Q: What does r2SCAN give for Mn$_{5}$Rh (Cmmm, #65)?
A: The field gradient Vzz (Rh) is -2.43 ×10²¹ V/m² and the field gradient's asymmetry (Rh) is 0.33.

In experiments on MgTe (F-43m), the band gap is 3.67 eV (2 K) and the band gap is 3.5 eV (quoted in the Experimental column of Table 1).
Q: What does r2SCAN+rVV10 give for MgTe (P6$_{3}$/mmc, #194)?
A: The calculated least direct gap is 2.03 eV and the calculated band gap with spin-orbit coupling is 1.18 eV.